With transition-state theory on r2SCAN+rVV10, we obtain for the reaction C4H10O3P* + H2 → BuPO3H2 + H* at a full inhibitor layer of butylphosphonic acid (bound by BuPO3H2 + OH* → PC4H10O3* + H2O; 0.7 per nm²) on methylated amorphous SiO2 (a model of SiOCH), with 2.8 Si-CH3 and 1.4 OH per nm² (1.45 nm² cell, gas at 10 Pa) (remark: this method missed its lab check on layers' densities and losses; one patch of a glass that a learned potential made; the slab may have a lower form) a log10 of the desorption rate constant of the gaseous product in s⁻¹ at 250 °C of 12.7 and a log10 of the reaction probability per surface collision at 250 °C of -18.6.

With r2SCAN+rVV10//rev-vdW-DF2, we obtain for the reaction SiH3CH3* → SiH2CH3* + H* on Si-terminated ZrSi2(021) (axes c < a < b) (remark: the same calculation in rev-vdW-DF2 missed its lab check; DFT didn't follow the whole path) a reaction barrier measured from the adsorbed reactant of 0.24 eV and an ETS − E(gas-phase reactant) of -0.23 eV.

Calculations on the first intermediate in the aqueous cleavage of the In-O bond of [In(OH)3-OSi(OH)3]⁻ (a cluster model of a silicate of In) by HF with H3O⁺ (3 further explicit waters, etchant at 1 mol/L, its parts already together, a path on which the metal first binds the new group; at this point: with the bond whole and a new group other than water on the metal) with ωB97M-V/SMD//B3LYP-D4 yield a WBI(In–O_leaving) of 0.41, a central In atomic charge (IAO) of 1.60 e, an IAO atomic charge on the departing O atom of -1.06 e and a Wiberg index of the In–F bond just formed of 0.44.

Calculations on a Ga atom (neighbours O at 1.85, 1.88 and 1.91 Å; H at 1.57 Å; nearest metal In at 3.18 Å; 1.56 Å from the defect) at an O vacancy holding one H (charge 0; as H on metal; the missing O was bonded to 1 In and 2 Ga; nearest metals Ga at 1.9 Å, In at 2.1 Å, Ga at 2.1 Å, Ga at 3.1 Å and Ga at 3.6 Å) in amorphous InGaO_x (In/Ga = 1/5) with LAK on r2SCAN geometries (remark: a learned potential made the glass; this form is never the stable one in HSE06) yield a site-projected s spin magnetisation (PAW sphere) of 0.013 electrons, a p contribution to the atom's net spin in its projector augmented-wave (PAW) sphere of 0.021 electrons and a local d spin magnetization in the PAW sphere of 0.002 electrons.

With r2SCAN on HSE06 geometries, we obtain for interstitial W in 4H-SiC (P63mc) (4H polytype, charge +1, spin 1/2, about C3v symmetry, nucleus: C with 4 Si at 1.88 to 1.89 Å, 5.06 Å from the atom with the most spin, mean of 3 alike) (remark: in a test radical the isotropic part was over 25% off the all-electron value) a ¹³C Fermi contact term a of 8.25 MHz and an axial component b of the carbon-13 hyperfine tensor (A∥ = a + 2b) of 0.62 MHz.

With r2SCAN+rVV10 on rescaled rev-vdW-DF2 geometries, we obtain for Rh in place of one Mo atom 2.1 Å below the Mo(110) surface (remark: the same calculation in rev-vdW-DF2 missed its lab check on pure metals) a Rh-for-Mo substitution energy vs. solid rhodium and molybdenum of 0.61 eV and a segregation energy ΔE_seg referenced to a like site 4.4 Å beneath the surface (negative values favour this site) of 0.01 eV.

Calculations on a freestanding (100)-oriented monoclinic Hf0.5Zr0.5O2 (P21/c) thin film with a thickness of 6 cation layers (alternating Hf/Zr layers, coverage of 1 NH3 per 27 Å² surface cell on each side) with r2SCAN+rVV10 (remark: not checked against measurements) yield a surface formation energy (mean of both faces, relative to the crystal and free NH3 at 0 K) of 1.08 J/m², an E_rel w.r.t. monoclinic P21/c bulk and NH3(g) at 0 K of 307.3 meV per cation and a [E(slab + n NH3) − E(bare slab) − n E(NH3)]/n of -1.691 eV.

Calculations on an O atom (neighbours Zn at 1.93 Å (which has 4 O), Zn at 1.98 Å (4 O), Zn at 2.00 Å (4 O), In at 2.11 Å (5 O); 2.29 Å from the defect) at an O vacancy (charge +2; the missing O was bonded to 1 Ga and 3 Zn; nearest metals Ga at 1.8 Å, Zn at 2.0 Å, Zn at 2.2 Å, Zn at 2.7 Å and In at 3.6 Å) in amorphous In-Ga-Zn oxide (In:Ga:Zn = 2:1:2) (1 eV broadening, energy scale calibrated to ZnO's measured peak) with LAK with a full core hole on r2SCAN geometries (remark: not checked against measurements; a learned potential made the glass) yield a σ_peak (O K-edge absorption, 1st of 2 peaks) of 0.68 Mb and an O K-edge XANES peak height (absolute cross section, 2nd of 2 peaks) of 1.39 Mb.

Calculations on an O atom (bonded to 2 In and 1 Zn; 2.03 Å from the defect) at interstitial H (charge -1; as a hydroxyl; nearest metals Zn at 2.4 Å, Ga at 2.5 Å, Zn at 2.6 Å, In at 2.8 Å and In at 3.0 Å) in amorphous In-Ga-Zn oxide (In:Ga:Zn = 5:1:6) with HSE06 on r2SCAN geometries (remark: such values missed their lab check; a learned potential made the glass; it may ionize in a larger cell; metals trap two of the electrons, and in HSE06 such forms are almost never as stable as charge +1) yield a ¹⁷O quadrupolar coupling constant C_Q of 4.22 MHz.

Calculations on the band of the Hf-N stretch of N bonded to two C and Hf (mixed with the rock of CH3 bonded to C; the higher in wavenumber of 2 such; one mode per cell) at the reacting site after the step Ge-H* + Hf(NEtMe)4 → Ge-Hf(NEtMe)3* + HNEtMe on H-saturated Ge(100)-2×1 (two H per dimer, one on each Ge) (1.3 nm² surface cell) with r2SCAN+rVV10 (remark: not checked against measurements; this method's intensities are noisy on Si and Ge, and weak ones by twofold or more; the product may have lower forms) yield an IIR per cell (E ⊥ surface) of 7.8 km/mol.

With ωB97M-V/SMD//B3LYP-D4, we obtain for the intermediate in the aqueous cleavage of the Si-C bond of SiF3-CH3 (a cluster model of a low-k organosilicate) by OH⁻ (no further explicit waters, etchant at 1 mol/L, associative path; at this point: adduct) a WBI(Si–C_leaving) of 0.76, a central Si atomic charge (IAO) of 1.91 e, an IAO atomic charge on the departing C atom of -0.95 e and a Wiberg index of the Si–O bond just formed of 0.71.

With r2SCAN+rVV10, we obtain for Pd single atom + V_S(top) in free-standing GaS monolayer (as-landed position, atom supplied from below) a Bader charge of Pd of 0.00 e, a local magnetic moment on the Pd atom from Hirshfeld partitioning of 0.00 Bohr magnetons, a N↑ − N↓ of 0 Bohr magnetons, a shortest Pd-S distance of 2.23 Å and a shortest Pd-Ga distance of 2.35 Å.

With ωB97X-D3(BJ), we obtain for gaseous GaMePh⁻ (singlet, anion of: methyl(phenyl)gallium) a shortest central atom–ligand distance d(Ga–C) of 2.087 Å, a longest Ga(center)–C(ligand) distance of 2.114 Å and a C-Ga-C bond angle of 97 degrees.

Calculations on CH3C(CH3)OH* → CH3C(CH3)O* + H* on Ni(111) with optB88-vdW//rev-vdW-DF2 (remark: the same calculation in rev-vdW-DF2 missed its lab check) yield a reaction barrier measured from the adsorbed reactant of 0.70 eV.

With r2SCAN-D4/SMD//B3LYP-D4, we obtain for the reaction of H3O⁺(aq) with the SiO2 model cluster SiF3-OSiF3 that hydrolyzes the Si–O bond (plus 3 explicit H2O, etchant conc. 1 M, proceeding associatively on a path other than the lowest found) (remark: this method missed its lab check; the vibrations don't confirm a saddle; probably too high, as the hydronium must stay beside the bond) a ΔG‡ at 25 °C (maximum rise in G from the reactants or any prior minimum) of 59.1 kJ/mol.

Calculations on an adatom of In on free-standing monolayer 2H-WSe2 with rev-vdW-DF2 (remark: such values missed their lab check) yield a (+1/0) thermodynamic transition level above the valence band edge of 1.04 eV, a (+1/0) thermodynamic transition level below the conduction band edge of 0.56 eV, a defect level ε(+1/0) with respect to the vacuum level of -4.27 eV, a (0/-1) thermodynamic transition level above the valence band edge of 1.84 eV, a (0/-1) thermodynamic transition level below the conduction band edge of -0.24 eV and a defect level ε(0/-1) with respect to the vacuum level of -3.48 eV.

Calculations on an N atom (bonded to N and C, and to Hf of the surface) of intact adsorbed benzotriazole on amorphous HfO2 with 6.7 OH groups/nm² (0.84 nm⁻² coverage) with HSE06 ΔSCF on r2SCAN+rVV10 geometries (remark: not checked against measurements; one small patch, and a learned potential made the glass) yield a core-level N 1s binding-energy shift (relative to N bonded to N and C in gaseous benzotriazole) of -0.55 eV.

Calculations on In2O3 (Ia-3) at a substitutional F doping level of 1.9×10²¹/cm³ (4.17% of O positions) (periodic dopants in the neutral charge state, lattice vectors of the r2SCAN-relaxed undoped host, spin-orbit effects omitted) with r2SCAN meta-GGA (remark: the same calculation in HSE06 missed its lab check) yield a calculated Δ(EC − EV) of the pristine host with the same density n of jellium-compensated electrons of -0.041 eV, an increase in the optical gap ΔEg,opt (undoped host, equal electron density in jellium) of 1.685 eV, an electron optical mass in the jellium-doped pure host at equal carrier density of 0.462 m_0 and a bare plasma frequency ωp of the dopant-free host with equally many electrons in jellium of 2.39 eV.

Experimentally, Pd (Fm-3m) has a vacancy formation energy of 1.85 eV (by positron annihilation). With r2SCAN meta-GGA, we obtain for the v_Pd× defect in Pd (Fm-3m) (remark: not checked against measurements; run without spin, though r2SCAN would give the crystal moments) a formation energy E_f of 1.20 eV.

Calculations on a Ga atom (neighbours O at 1.82, 1.87 and 1.88 Å; H at 1.53 Å; nearest metal Ga at 3.02 Å; 1.53 Å from the defect) at an O vacancy holding one H (charge -1; as H on metal; the missing O was bonded to 1 In and 2 Ga; nearest metals Ga at 1.6 Å, In at 1.6 Å, Ga at 2.2 Å, In at 3.1 Å and Ga at 3.6 Å) in amorphous InGaZnO4 cooled from the melt at 3 K/ps with r2SCAN ΔSCF (remark: not checked against measurements; a learned potential made the glass; metals trap two of the electrons, and in HSE06 such forms are almost never as stable as charge +1; without the cell's charged background, about 0.2 eV higher per unit of positive charge) yield a Ga 2p XPS binding energy shift vs. the mean over Ga atoms in the defect-free film of -0.63 eV.

Calculations on CH3OH* → CH3O* + H* on Ir(111) with RPBE//rev-vdW-DF2 yield a reaction barrier measured from the adsorbed reactant of 0.81 eV and an ETS − E(gas-phase reactant) of 0.77 eV.

With r2SCAN+rVV10 on rescaled r2SCAN geometries, we obtain for the H_i defect in AuAl2 (Fm-3m) (p(H2) = 1 bar, compound formation neglected) (remark: not checked against measurements) a log10 of the equilibrium concentration of dissolved H in atoms per host atom at 100 °C of -15.8, a log10 of the equilibrium concentration of dissolved H in atoms per host atom at 400 °C of -9.7 and a log10 of the equilibrium concentration of dissolved H in atoms per host atom at 800 °C of -6.9.

Calculations on Ta(110) with 25% of its top-layer atoms replaced by Cr with DFT (PBEsol) (remark: the added element's arrangement is assumed) yield a d-band center εd (top-layer Cr, vs. EF) of 0.36 eV and a d-band center εd (top-layer Ta, vs. EF) of 1.11 eV.

With PBE0-D3(BJ)//ωB97X-D3(BJ), we obtain for MoHF2⁺ formation from gas-phase MoHF3 (e⁻ + MoHF3 → MoHF2⁺ + F + 2e⁻) (remark: not checked against measurements) a thermodynamic threshold energy at 0 K of 14.14 eV.

With optB88-vdW on rev-vdW-DF2 geometries, we obtain for an ordered monolayer of the carboxylic acid C12H24O2 (R-COOH → RCOO* + H*, R = undecyl, H* on a surface anion) on clean (0001) facet of α-phase Al2O3 (3.41 × 10¹⁴ molecules/cm², 2 per cell) (remark: this kind of calculation missed its lab check; such changes were mostly too negative) a surface-dipole contribution to the work function change on coating (vacuum-level step, no band bending) of -0.91 eV.

With PBE0-D3(BJ)//ωB97X-D3(BJ), we obtain for dissociative electron capture by gaseous CF3SF5 to form the SF5⁻ anion and neutral CF3 (parent molecule: trifluoromethylsulfur pentafluoride) (remark: not checked against measurements) a thermodynamic threshold energy at 0 K of -1.34 eV.

Calculations on interstitial Mg in cubic Y2O3 (Ia-3) with DD-RSH-CAM (remark: a lower state may be missing; this method missed its lab check on levels) yield a zero-phonon line for hole capture in charge state +1 of 5.77 eV, a lattice relaxation energy for hole capture by the +1 charge state of 1.22 eV, a mean phonon energy of the q → q + 1 hole-capture transition with q = +1 of 53 meV, a lower limit on the Huang–Rhys factor for hole capture by a center of charge +1 of 23.1, a ΔEb (classical, nonradiative hole capture, q = +1) of 4.25 eV and an emission peak energy for radiative hole capture in charge state +1 of 4.55 eV.

Calculations on TaSe3 (P2_1/m) (DFT-r2SCAN optimised structure, b0 < a0 < c0) with HSE06 + Boltzmann transport with a constant relaxation time (remark: the same calculation in r2SCAN missed its lab check on Hall coefficients for a constant mean free path; without dispersion, so weakly bound layers or chains may lie too far apart; its Fermi surface is small, so slight doping could change this greatly; the mean Hall coefficient's sign depends on the scattering that is assumed; so anisotropic that a polycrystal's value can lie far from the mean) yield an ordinary Hall coefficient R0 in the weak-field limit at 295 K, averaged over directions (negative for electron-like carriers) of -477 ×10⁻¹⁰ m³/C.

With HSE06 on r2SCAN geometries, we obtain for the extrinsic stacking fault (ESF) on (111) in BP (F-43m) (image separation of 50 Å) (remark: a shift away from the gap comes only from the repetition) a calculated band gap reduction of 0.010 eV, a valence band maximum relative to that of the perfect crystal of 0.050 eV and an E_CBM − E_CBM(perfect crystal) of 0.039 eV.

With r2SCAN+rVV10, we obtain for a B atom (in B2H6; bonded to 3 H, and to N of the surface) of reacted B2H6 (rearranged) on Si3N4 (amorphous, 4.3 NH2 + 4.3 NH per nm²) (0.86 nm⁻² coverage) (remark: one small patch, and a learned potential made the glass; the surface is metastable, as it has a lower form; other products may be lower) a shortest B-H bond distance of 1.19 Å, a d_max(B–H) of 1.29 Å, a d(B–N_surf) of 1.60 Å and a height along the surface normal, measured from the adsorbate-free slab's topmost heavy atom of -0.2 Å.

Calculations on the aqueous reaction with reactants SiF3(NHSiH3) and NH2OH and products SiF3(ONH2) and SiH3(NH2) (undissociated species, c = 1 mol/L, pure H2O as implicit solvent only) with r2SCAN-D4/SMD//B3LYP-D4 (remark: checked against only a few measurements) yield a reaction free energy at 25 °C of -16.9 kJ/mol.

With r2SCAN on r2SCAN+rVV10 geometries, we obtain for a Pca2_1 ZrO2 (001) slab in vacuum (6 cation layers) (polar axis [001], (1×2) surface cell of 53 Å² with 3 × (OH⁻ adsorbed on the P+ surface, H⁺ on the P− surface)) (remark: not checked against measurements; includes the effect of the field from its faces' net charge; rough, as the bare film leaves this phase) a formation energy per pair of surface charges from the clean film and H2O (negative when energetically favoured) of -1.804 eV.